Lattice constant a: theory against experiment

GdRbS2 (R-3m): calculated: PBEsol 4.065 Å | lab: 4.11 Å (X-ray diffraction)
Yb4Bi3 (I-43d): calculated: PBEsol 9.375 Å; r2SCAN 9.494 Å | lab: 9.572 Å
cubic ZrV2O7 (Pa-3): calculated: r2SCAN 8.914 Å; HSE06 8.888 Å | lab: 8.77 Å (cubic, ceramic, 298 K, 1x1x1 cubic subcell of 3x3x3 superstructure, powder XRD Rietveld refinement)
Al5C3N (P63mc): calculated: r2SCAN 3.289 Å; PBEsol 3.292 Å | lab: 3.287 Å (hexagonal)
Sr2NF (Fd-3m): calculated: r2SCAN 10.64 Å; HSE06 10.66 Å | lab: 10.692 Å (single crystal, single-crystal X-ray diffraction)
cubic HgTe (F-43m): calculated: LDA 6.431 Å; PBEsol 6.517 Å; HSE06 6.564 Å; PBE0 6.557 Å; r2SCAN 6.578 Å | lab: 6.46 Å (sphalerite, 298 K); 6.43 Å (300 K)
Ga7Te10 (R32): calculated: PBE 14.71 Å; HSE06 14.63 Å; PBEsol 14.28 Å; r2SCAN 14.58 Å | lab: 14.323 Å (diffraction)
chalcopyrite LiInTe2: calculated: r2SCAN 6.492 Å; LDA 6.323 Å; PBEsol 6.419 Å; HSE06 6.469 Å; PBE 6.525 Å | lab: 6.398 Å (chalcopyrite); 6.419 Å (tetragonal); 6.418 Å (chalcopyrite)
PtSbS (P213): calculated: r2SCAN 6.243 Å | lab: 6.174 Å (ullmannite-type cubic, 300 K, powder X-ray diffraction)
CuAlCl4 (P-42c): calculated: r2SCAN 5.404 Å; PBEsol 5.4 Å | lab: 5.441 Å (single crystal, single-crystal X-ray diffraction); 5.43 Å (single crystal, single-crystal X-ray diffraction)
TeO2 (P43212): calculated: PBEsol 4.821 Å; PBE 4.976 Å | lab: 4.805 Å (tetragonal, distorted rutile); 4.81 Å (paratellurite, tetragonal); 4.812 Å (tetragonal, powder, XRD Rietveld refinement); 4.79 Å (α (paratellurite), single crystal)
LaPtIn (P-62m): calculated: r2SCAN 7.725 Å; PBE 7.763 Å | lab: 7.699 Å (hexagonal ZrNiAl-type, 300 K, powder XRD)